First-principles data

Task: estimate the LDA result for CaMgNiGa$_2$ (space group P4/mmm, tetragonal) (at a pressure of 6 GPa).
Answer: density of states within about 0.2 eV of the Fermi level 0.485 states/eV per atom

Task: estimate the PBEsol result for chalcopyrite MgSiAs2 (space group I-42d) (+1.5% shear strain between [100] and [001]).
Answer: median energy of the optical transitions 3.857 eV, energy relative to the unstrained cell 0.675 meV/atom and shear stress 0.616 GPa

Q: What does r2SCAN give for CsCoCl$_3$ (cesium trichlorocobaltate(II)) (space group P6$_3$/mmc, hexagonal) (+2.25% equibiaxial strain in (0001))?
A: The lattice constant a is 7.412 Å, the lattice constant c is 5.922 Å, the density is 3.515 g/cm³, the mean distance to the nearest neighbour is 2.691 Å, the shortest distance from Co to its first shell of neighbours is 2.436 Å and the longest distance from Co to its first shell of neighbours is 2.436 Å.
When unstrained CsCoCl3 (P63/mmc) is measured, a = 7.202, c = 6.032 Å (diffraction).

Task: estimate the r2SCAN result for Gd$_2$Mo$_2$O$_7$ (space group C2/m, monoclinic).
Answer: magnetic moment 1.3 μB per atom
When Gd2Mo2O7 (cubic pyrochlore, Fd-3m) is measured, the saturation moment per atom is 1.436 μB (powder, 2.5 K, magnetisation).

Task: estimate the PET-OMat-S (machine-learned potential) result for LiMgLa$_2$Co$_2$Si$_4$ (space group C222, orthorhombic).
Answer: lowest optical phonon at the zone centre (negative if imaginary) 71.33 cm⁻¹

Task: estimate the HSE06 result for TaWIrPt5 (space group Amm2).
Answer: density of states within about 0.2 eV of the Fermi level 0.379 states/eV per atom, shear modulus (Hill average) 116.7 GPa, Young's modulus (Hill average) 311.2 GPa, Poisson's ratio (Hill average) 0.333, longitudinal speed of sound in a polycrystal 4.715 km/s and transverse speed of sound in a polycrystal 2.359 km/s

Task: estimate the LDA result for NaAuS (space group P6$_3$/mmc, hexagonal) (remark: without LO-TO splitting).
Answer: highest zone-center phonon 180 cm⁻¹

Q: What does PBEsol give for Ni$_3$Cu$_2$Zn$_3$ (space group Immm, orthorhombic) ((001) biaxial strain, ε$_∥$ = +3%, ε$_⊥$ = 0)?
A: The calculated band gap is 0.0 eV.

Task: estimate the r2SCAN result for full-Heusler TiFe2Ge (space group Fm-3m).
Answer: Poisson's ratio (Hill average) 0.239, longitudinal speed of sound in a polycrystal 7.280 km/s, transverse speed of sound in a polycrystal 4.265 km/s and elastic Debye temperature 618.2 K

Q: What does MS-B86bl give for CrCo2Ge (space group P4/mmm) (at 4 GPa)?
A: The density of states within about 0.2 eV of the Fermi level is 0.340 states/eV per atom, the mean Fermi velocity is 3.307 10⁵ m/s, the spin polarisation near the Fermi level is 94.88 % and the largest spin moment on one atom is 2.158 μB.

Q: What does HSE06 give for monoclinic Pt$_3$Si (-2% equibiaxial strain in (100))?
A: The density of states within about 0.2 eV of the Fermi level is 0.134 states/eV per atom, the energy relative to the unstrained cell is 12.90 meV/atom and the mean in-plane stress, positive in tension is -6.968 GPa.

Task: estimate the SCAN+rVV10 result for In2BiO5 (space group C2/c).
Answer: density of states within about 0.4 eV of the Fermi level 0.257 states/eV per atom